Calculated properties

The (100) facet of orthorhombic bismuthyl nitrate (BiO(NO3)) [Aem2] was studied in DFT-r2SCAN, where its surface formation energy equals 0.04 J/m2. Rb4OI2 [I4/mmm] was studied in r2SCAN+rVV10, where its volume per atom equals 38.9 A^3/atom. Within DFT-r2SCAN, a neutral Mn-site vacancy in orthorhombic Mn3Al2Ge [Cmmm] (Mn-rich) is found to have an E_form of 0.70 eV. Within r2SCAN+rVV10, Y2Os [I4/mmm] is found to have a heat of formation of -0.21 eV per atom. Within RPBE, the (100) facet of monoclinic Nd3Pd5Sn5 [C2/m] is found to have an O adsorption energy (RPBE) of -1.13 eV, an E_ads of CO (RPBE) of -0.79 eV and a RPBE ΔΔE_ads (O − CO) of -0.346 eV. W replacing Al in orthorhombic strontium thioaluminate (SrAl2S4) [Fddd] was studied in the study of a defect in HSE06 (with r2SCAN's lattice and size correction), where its HSE06 donor ionization energy equals 2.52 eV, its defect acceptor ionization energy EA − EV calculated with HSE06 equals 3.82 eV and its deepest defect level from the nearest band edge (HSE06) equals 2.29 eV. Within RPBE, the (112) surface of Mn3Ga2Al2 [C2/m] is found to have a H adsorption energy (RPBE) of -0.28 eV, a S adsorption energy (RPBE) of -1.38 eV and a hydrogen adsorption energy minus sulfur adsorption energy calculated with the RPBE functional of 1.10 eV. Within DFT-r2SCAN, Rh7Al [Fm-3m] is found to have a total magnetic moment per atom of 0.00 μB per atom. monoclinic PbBiO(AsO4) [C2/m] was studied in DFT-r2SCAN, where its heat of formation equals -1.42 eV per atom. hexagonal HfSe [P-6m2] was studied in DFT-r2SCAN, where its {0001} Wulff area fraction equals 2.4 %. Within DFT-r2SCAN, Ca3Nb4O12F2 [R-3m] is found to have a volume per atom of 13.5 A^3/atom. As measured, Ca3Nb4O12F2 (P4332) has a volume of 13.59 Å³/atom (diffraction). Within DFT-r2SCAN, B8 aluminium phosphide is found to have a modulus of rigidity of 56 GPa and an elastic modulus of 145 GPa.